| compound | space group | system | functional | remark | top optical phonon [cm⁻¹] | expt. |
|---|---|---|---|---|---|---|
| orthorhombic InGa2Si | Pmmm | - | PBEsol | without LO-TO splitting | 201 | - |
| tetragonal BaAu2Sn2 | I4/mmm | constrained to the BaAu2Ga2 lattice | HSE06 | without LO-TO splitting | 180 | - |
| Ag2ZrCl6 | R-3 | +2% biaxial strain in the (0001) plane, other dimensions held | HSE06+D3(BJ) | without LO-TO splitting | 329 | - |
| tetragonal ZrNbAs | I4/mmm | under biaxial strain of +0.8% in the (001) plane | HSE06 | without LO-TO splitting | 282 | - |
| tetragonal BaMgAsBr | P4/nmm | under biaxial strain of +2% in the (110) plane, other dimensions fixed | HSE06 | without LO-TO splitting | 261 | - |
| tetragonal ZrSnS4 | I-4 | - | PBEsol | without LO-TO splitting | 369 | - |
| orthorhombic TaMoSi2 | Pmm2 | - | r²SCAN+rVV10 | without LO-TO splitting | 422 | - |
| infinite-layer SrCuO2 | - | - | PBEsol | without LO-TO splitting | 519 | SrCuO2 (Cmcm): highest zone-centre phonon = 580 cm⁻¹ (single crystal, polarized far-infrared reflectivity fit) |